Compound & Space group & Case & experiment & Functional & Remark & Result \\
\hline
Ni2N & Pbcn & - & - & PBEsol & without LO-TO splitting & highest zone-center phonon 585 cm-1 \\
Ca2TiO4 & P4122 & +0.5% uniaxial strain along [001] & - & HSE06 & - & calculated smallest direct gap 4.937 eV; energy relative to the unstrained cell 0.020 meV/atom; uniaxial stress, positive in tension 0.202 GPa \\
Hf2TaCo9 & R-3m & +2.25% biaxial strain in the (0001) plane, other dimensions held & - & r2SCAN & - & mean distance to the nearest neighbour 2.443 Å; shortest distance from Ta to its first shell of neighbours 2.762 Å; longest distance from Ta to its first shell of neighbours 3.175 Å \\
diiron boride & I4/mcm & at 3 GPa & - & PBEsol+DMFT & - & largest lasting moment of a d shell in the paramagnet 0.836 μB; largest instantaneous moment of a d shell 1.917 μB; mass enhancement of the quasiparticles 2.083 \\
Rb$_{2}$Mn$_{3}$O$_{4}$ & C2/c & - & - & r2SCAN & - & calculated gap between filled and empty bands at the mesh's k-points, which can be wider than the band gap (0 if under 0.1 eV) 1.05 eV \\
Co$_{3}$CuAg$_{4}$ & P4/mmm & - & - & SevenNet-0 (machine-learned potential) & - & bulk modulus 109 GPa \\
CuCr2S4 & P2/m & - & - & SCAN & - & density of states within about 0.2 eV of the Fermi level 0.437 states/eV per atom; largest spin moment on one atom 2.849 μB \\
Ni$_{2}$AuAl & P4/mmm & - & - & PBEsol & - & lowest optical phonon at the zone centre (negative if imaginary) 134.8 cm⁻¹ \\
HfZr$_{2}$Ru$_{4}$Ge$_{2}$Si$_{2}$ & Immm & - & - & r2SCAN-L & doubtful: it includes the strain energy of another functional's geometry & formation energy -0.68 eV/atom \\
In$_{2}$SnS & Pmn2$_{1}$ & - & - & r2SCAN & - & volume 31.1 Å³/atom \\
C$_{5}$H$_{6}$N$_{2}$O$_{5}$ & P-1 & - & - & r2SCAN+D3(BJ) & doubtful: the cell isn't fully relaxed & hole mass (harmonic mean over directions) 2.215 m_e \\
CrHfF$_{6}$ & I4/mmm & spins ferromagnetic & - & HSE06 & - & magnetic moment 0.50 μB/atom \\
AgIn$_{4}$ & R-3m & - & - & HSEsol & - & calculated band gap 0.00 eV \\
fluorite-type magnesium fluoride & - & - & MgF2 (P42/mnm): band gap 12.4 eV (reflectance) & GAM & - & calculated band gap 6.31 eV \\
GaAl$_{4}$N$_{2}$As$_{3}$ & I-4m2 & - & - & r2SCAN & - & lattice constant a 3.666 Å; lattice constant c 25.06 Å; density 4.243 g/cm³; mean distance to the nearest neighbour 2.164 Å; shortest distance from As to its first shell of neighbours 2.368 Å; longest distance from As to its first shell of neighbours 2.384 Å \\
CGeSi$_{3}$ & C2/m & - & - & OFR2 & - & calculated band gap 0.00 eV \\
Nb$_{4}$Ta$_{3}$Mo$_{2}$ & P-3m1 & - & - & PBEsol & - & formation energy -0.05 eV/atom \\
UCu2Ge2 & I4/mmm & - & band gap 0 eV (ThCr2Si2 type, a metal, no gap) & HSE06 & - & calculated band gap 0.00 eV \\
Sc$_{3}$HfCo$_{4}$ & Pmmm & +1.5% biaxial strain in the (001) plane, other dimensions held & - & PBEsol+DMFT & - & largest lasting moment of a d shell in the paramagnet 0.292 μB; largest instantaneous moment of a d shell 1.437 μB; mass enhancement of the quasiparticles 1.549 \\
Rh2AgCu3 & P4/mmm & - & - & HSE06 & - & magnetic moment 0.40 μB/atom \\
La$_{2}$WO$_{6}$ & Pmn2$_{1}$ & -1.5% biaxial strain in the (001) plane & - & r2SCAN & - & lowest optical phonon at the zone centre (negative if imaginary) 39.56 cm⁻¹; mean electronic relative permittivity 4.337; long-wavelength refractive index (mean over directions) 2.083 \\
C$_{16}$H$_{16}$N$_{2}$S$_{4}$ & P-1 & - & - & HISS & doubtful & electron effective mass 3.57 m_e \\
Na2SeO4 & Cmcm & +1.5% uniaxial strain along [010] & - & HSE06@PBE & - & calculated band gap 5.47 eV \\
Mg$_{2}$CuF$_{8}$ & C2/m & - & - & SevenNet-0 (machine-learned potential) & - & formation energy -2.31 eV/atom \\
Tl2MnFCl3 & Immm & - & - & PBEsol & not the ground state & lowest optical phonon at the zone centre (negative if imaginary) 25.77 cm⁻¹ \\
RuPt$_{4}$NiSi$_{4}$ & Amm2 & +1% uniaxial strain along [100] & - & HSE06 & - & density of states within about 0.2 eV of the Fermi level 0.352 states/eV per atom \\
YAgO$_{3}$ & R-3c & on the lattice of YCuO3 & - & r2SCAN+rVV10 & doubtful & density of states within about 0.2 eV of the Fermi level 0.113 states/eV per atom \\
Sn3Ge5Se8 & P1 & - & - & r2SCAN & doubtful: it includes the strain energy of another functional's geometry & energy relative to the Cm order with 75% unlike pairs -1.891 meV/atom \\
ZnHfN$_{2}$ & I4$_{1}$/amd & - & - & PET-MAD-S 1.6 (machine-learned potential) & - & bulk modulus 182 GPa \\
Ba$_{2}$TlO$_{3}$F & P4/nmm & on the lattice of Ba2InO3F & - & PBE0 & - & calculated smallest direct gap 3.788 eV \\
AuSbO$_{2}$ & P6$_{3}$/mmc & - & - & HSE06 & doubtful: it includes the strain energy of another functional's geometry & formation energy -0.51 eV/atom \\
4H-tin disulfide & P6$_{3}$mc & at 8 GPa & - & r2SCAN+D3(BJ) & - & change in volume -13.96 % \\